Crystal, Symmetry, Functional, Remark, Result, experiment
Ti4CoIrAl4, "P-1, no. 2", LDA, -, theoretical energy gap 0.00 eV, -
ZrRh2Cu, "P4/mmm, no. 123", HSE06, -, K_0 198 GPa, -
Ga, "R-3m, no. 166", vdW-DF3-opt2, -, cell volume per atom 22.2 Å³ per atom, "Ga (Cmcm): volume 18.68 Å³/atom (257 K, diffraction)"
SrZrO3, R-3c, HSE06, -, calculated density 5.440 g/cc; mean nearest-neighbour distance 2.176 Å; lattice parameter a 5.820 Å; cell parameter along the c axis 14.16 Å; average distance from the Zr site to its 6 nearest neighbors 2.090 Å, SrZrO3 (Pnma): density 5.48 g/cm³
Sc8In2AlGa, "Imm2, no. 44", MS-PBEl, -, E_form -0.42 eV atom⁻¹, -
CsH2I, "Pmmn, no. 59", HSE06+D3, -, lowest zone-center optical phonon frequency (negative if imaginary) -173.1 cm-1, -
Cs2ZnGeTe4, "I-42m, no. 121", PBEsol, without LO-TO splitting, highest Γ-point phonon frequency 228 cm-1, -
Ti3Sn, Pm-3m, BEEF-vdW, -, lowest zone-center optical phonon frequency (negative if imaginary) 157.9 cm-1, -